Q: What does GGA-PBE give for Ge3Zr2HfO9 in P-3m1?
A: The volume is 14.6 Å³/atom.

Task: estimate the r²SCAN result for VMoTa₂C₄ in R3̄m, rhombohedral.
Answer: density of states within about 0.2 eV of the Fermi level 0.348 states/eV per atom

Q: What does GGA-PBEsol give for AuCa₂N in Fm3̄m, cubic (7.5 GPa)?
A: The volume is 17.0 Å³/atom.
As measured, AuCa2N (Cmcm) at ambient pressure has a volume of 19.89 Å³/atom (diffraction).

Q: What does DFT-LDA give for Sn₂Au₃Co₃ in R3m, rhombohedral (2 GPa)?
A: The density of states within about 0.2 eV of the Fermi level is 0.986 states/eV per atom, the spin polarisation near the Fermi level is -48.46 % and the largest spin moment on one atom is 1.399 μB.

Q: What does HSE06@PBE give for ordered Mg₀.₂₅Zn₀.₇₅O in Pmm2, orthorhombic (20 GPa)?
A: The calculated band gap is 3.36 eV.
Experiment gives Mg0.25Zn0.75O (alloy, wurtzite, P63mc) a band gap of 3.8 eV (film, 300 K, optical absorption).

Task: estimate the PET-OMat-S (machine-learned potential) result for CoCu₇ in Pmmm, orthorhombic.
Answer: formation energy 0.06 eV/atom

Task: estimate the GGA-PBEsol result for CoRu₂PtSi₄ in Pm, monoclinic.
Answer: formation energy -0.67 eV/atom

Q: What does SevenNet-l3i5 (machine-learned potential) give for SnSi₅Ge₆ in P3m1, trigonal (-3% biaxial strain parallel to (0001))?
A: The volume is 22.3 Å³/atom.